DFT results

We ran GGA-PBE on Cr$_4$AlCuS$_8$ (F$\bar{4}$3m) (-1.5% biaxial strain in the (001) plane) and found that its net magnetization is 0.85 μ_B/atom.

When PdCrOSe (Cm) is calculated with LAK, the net magnetization is 0.00 μ_B/atom.

We ran r2SCAN meta-GGA on CuCo (I4$_1$/amd) and found that its net magnetization is 0.95 μ_B/atom.

We ran DFT-LDA on MnAs (P6$_3$/mmc) (started as wurtzite) (remark: not the ground state) and found that its net magnetization is 1.24 μ_B/atom. Measurements on it find a saturation moment per atom of 1.7 μB (NiAs type, 0 K).

We ran GGA-PBEsol on TiNiCuAl (P4mm) (-1.2% biaxial strain in the (001) plane) and found that its net magnetization is 0.11 μ_B/atom.

We ran GGA-PBE on Fe$_2$Mn (Fmmm) (+3% shear strain between [001] and [100]) and found that its net magnetization is 1.72 μ_B/atom.

When Bi$_2$Mn$_2$Ba (I4/mmm) (+1.2% biaxial strain in the (100) plane) is calculated with r2SCAN meta-GGA, the net magnetization is 0.00 μ_B/atom.

We ran GGA-PBE on PdCo2 (P-3m1) and found that its net magnetization is 1.26 μ_B/atom.

We ran HSE06 hybrid DFT on a 2D sheet of MnCl$_3$ (on the lattice of TiCl3) and found that its net magnetization is 1.00 μ_B/atom.

We ran GGA-PBE on Mn$_2$Y$_2$O$_7$ (Fd$\bar{3}$m) (spins alternating (001) planes) and found that its net magnetization is 0.00 μ_B/atom. Experimentally, Mn2Y2O7 (Fd-3m) has a saturation moment per atom of 0.4818 μB (powder, 5 K, magnetization versus field).

When NiTlO$_2$ (P6$_3$/mmc) is calculated with r2SCAN meta-GGA, the net magnetization is 0.30 μ_B/atom.

When Fe$_3$C (Pnma) (-0.75% biaxial strain in the (100) plane) is calculated with DFT-LDA, the net magnetization is 1.34 μ_B/atom. When unstrained Fe3C (cementite, Pnma) is measured, the saturation moment per atom is 1.2 μB (291 K, average per Fe atom at 18 C).